At the r²SCAN+rVV10 level, Mn5Sb3O16 (P-1) shows a volume of 10.6 Å³/atom. According to r2SCAN, EuSiF6 (R-3) has a volume of 13.6 Å³/atom. At the r²SCAN+rVV10 level, Sr3CaS4 (R-3m) shows a volume of 26.1 Å³/atom. At the r2SCAN level, Ag(NO2)2 (C2/m) shows a volume of 14.8 Å³/atom. According to r2SCAN, zirconium monohydride (Pm-3) (non-spin-polarized) has a volume of 12.5 Å³/atom. In experiments on ZrH (P42/mmc), the volume is 13.01 Å³/atom (diffraction). At the r²SCAN+U level, Cs5Na4Ce3F18 (P2_1) shows a volume of 19.3 Å³/atom. According to r2SCAN, Ca4NiCo2O9 (P1) has a volume of 11.4 Å³/atom. At the r²SCAN+rVV10 level, TiClF3 (C2/m) shows a volume of 16.5 Å³/atom. At the PBE level, BaMg3Se4 (P63/mmc) shows a volume of 24.2 Å³/atom. At the r²SCAN+D4 level, (C4H8O2)(Br2)2 (P-1) shows a volume of 17.3 Å³/atom. According to r2SCAN, K3Ta2Mo2O12 (P4mm) has a volume of 12.8 Å³/atom. At the HSE06 level, barium hexafluorogermanate (R-3) shows a volume of 18.1 Å³/atom. As measured, BaGeF6 (R-3m) has a volume of 13.63 Å³/atom (diffraction). According to r2SCAN, K2Pb2O3 (I2_13) has a volume of 21.5 Å³/atom. As measured, it has a volume of 21.31 Å³/atom (diffraction). At the PBEsol level, Fe5Si3C (P63/mcm) shows a volume of 10.2 Å³/atom. According to r2SCAN, dititanium nitride (R-3m) has a volume of 12.5 Å³/atom. As measured, Ti2N (I41/amd) has a volume of 12.58 Å³/atom (diffraction). At the r2SCAN level, HfPtSi (P21/m) shows a volume of 16.0 Å³/atom. Experimentally, HfPtSi (Pnma) has a volume of 15.91 Å³/atom (diffraction). According to r2SCAN, CaLu3ON3 (P4/mmm) has a volume of 13.4 Å³/atom. According to r2SCAN, ScMgFe3Co (R3m) has a volume of 14.2 Å³/atom. At the r2SCAN level, BaAg2O4 (Fmmm) shows a volume of 17.3 Å³/atom. At the r2SCAN level, NaGeTaO5 (C2/c) shows a volume of 12.8 Å³/atom. Measurements on it find a volume of 12.84 Å³/atom (diffraction). According to r²SCAN+U, rock-salt MnO (Fm-3m) has a volume of 11.0 Å³/atom. Measurements on it find a volume of 10.98 Å³/atom (diffraction). At the r²SCAN+U level, potassium hexafluoronickelate(IV) (Fm-3m) shows a volume of 14.4 Å³/atom. According to PBE0, Lu2Si2O7 (C2/m) has a volume of 12.6 Å³/atom. Experiment gives it a volume of 12.51 Å³/atom (293 K, diffraction). According to r²SCAN+rVV10, Re3O5Cl8 (C2) has a volume of 20.4 Å³/atom. At the r2SCAN level, CuSb2 (Pa-3) shows a volume of 22.3 Å³/atom. At the PBE level, CsHgCl3 (P2_13) shows a volume of 49.3 Å³/atom. When CsHgCl3 (P21/c) is measured, the volume is 31.11 Å³/atom (diffraction). According to r²SCAN+U, KNiCoF6 (P4mm) has a volume of 13.6 Å³/atom. According to r2SCAN, Li10MnFeN4 (P6/mmm) has a volume of 10.9 Å³/atom. At the r2SCAN level, SrNi2As2 (P4/nmm) shows a volume of 17.2 Å³/atom. At the r²SCAN+rVV10 level, NaV2F6 (P-31m) shows a volume of 12.5 Å³/atom. At the PBE level, NaLiAu2P2 (P-3m1) shows a volume of 20.0 Å³/atom. At the r²SCAN+rVV10 level, Cs3Ba2SbBr4 (R-3m) shows a volume of 44.7 Å³/atom.